Compound & Symmetry & System & Method & Remark & Formation energy [eV/atom] & observed \\
\hline
MoRe6Co & P-6m2 & - & GGA-PBE & doubtful: it includes the strain energy of another functional's geometry & 0.08 & - \\
Ga2PAs & F-43m & - & r2SCAN+D3(BJ) & doubtful: it includes the strain energy of another functional's geometry & -0.46 & - \\
ZrTe2 & P-3m1 & - & LDA & - & -0.91 & formation enthalpy = -294.1 kJ/mol (powder, 298.15 K, fluorine combustion calorimetry) \\
Al1 C2 In1 Zr4 & P-6m2, hexagonal & - & GGA-PBEsol & doubtful: it includes the strain energy of another functional's geometry & -0.76 & - \\
Hg1 Se4 Sn2 Zn1 & P4/nmm, tetragonal & - & rVV10 & - & -0.14 & - \\
Ag1 Au1 In2 Pd2 & P3m1, trigonal & - & GGA-PBEsol & - & -0.32 & - \\
ordered In$_{0.75}$Ga$_{0.25}$Se & Pm, monoclinic & - & PET-MAD-S 1.6+D3(BJ) (machine-learned potential) & - & -0.66 & - \\
SrWO4 & I41/amd & - & r²SCAN & - & -2.84 & SrWO4 (I41/a): formation enthalpy = -1639 kJ/mol, or -2.832 eV/atom (298 K, Barin's thermochemical tables) \\
ordered Cd$_{0.25}$Zn$_{0.75}$O & P3m1, trigonal & - & BLYP & doubtful: it includes the strain energy of another functional's geometry & -1.57 & - \\
Mg4 S1 Se1 Te2 & Imm2, orthorhombic & - & PET-OMAD-S (machine-learned potential) & - & -1.04 & - \\
ordered Ga$_{0.375}$Al$_{0.625}$N & P3m1, trigonal & P3m1 order with 38% unlike pairs & PET-MAD-S 1.6 (machine-learned potential) & - & -1.28 & - \\
Ag1 Ti3 & Pm-3n, cubic & - & WC & - & -0.03 & - \\
ordered CdS$_{0.5}$Se$_{0.5}$ & Cm, monoclinic & - & GGA-PBEsol & doubtful: it includes the strain energy of another functional's geometry & -0.58 & - \\
ordered Zr$_{0.5}$Ti$_{0.5}$N & Cm, monoclinic & - & PET-OMat-S (machine-learned potential) & - & -1.75 & - \\
Ca1 P2 Pt2 & I4/mmm, tetragonal & - & PET-OMat-S (machine-learned potential) & - & -0.76 & - \\
Au1 F6 Ni1 V1 & P4$_{2}$nm, tetragonal & - & PBE+U & - & -2.23 & - \\